Calculated properties

crystal; space group; case; functional; result; lab value
Al5B2P2As5; #160; +3% biaxial strain in the (0001) plane; PBEsol; "total energy per atom referenced to zero strain 17.80 meV per atom; average of the two in-plane principal stresses (tension taken as positive) 4.671 GPa"; -
HfTaSi2C4; #156; -; r2SCAN-L; density of states N(E) averaged over approximately EF ± 0.2 eV 0.375 states/eV per atom; -
Ba2CuFeO3S; #129; -3.6% biaxial strain in the (100) plane, other dimensions held; LDA; net magnetic moment μ 0.53 Bohr magnetons per atom; -
Cs5KAs2; #187; -; PBEsol; cell volume per atom 44.5 Å³ per atom; -
SrRuO3; I4/mcm; at 1.5 GPa; PBEsol; net magnetic moment μ 0.32 Bohr magnetons per atom; SrRuO3 (orthorhombic distorted perovskite (GdFeO3 type), Pnma) at ambient pressure: saturation moment per atom = 0.28 μB (high-field magnetization)
coesite (silicon dioxide); -; -1% biaxial strain in the (100) plane; r2SCAN; calculated minimum direct band gap 6.829 eV; unstrained SiO2 (P42/mnm): optical gap = 8.75 eV (single crystal, 290 K, optical absorption threshold)
NaAg3HfS4; #44; -; PET-MAD-S 1.6 (machine-learned potential); heat of formation -0.84 eV/atom; -
NbTa2Fe3; #123; -; TPSS; net magnetic moment μ 0.47 Bohr magnetons per atom; -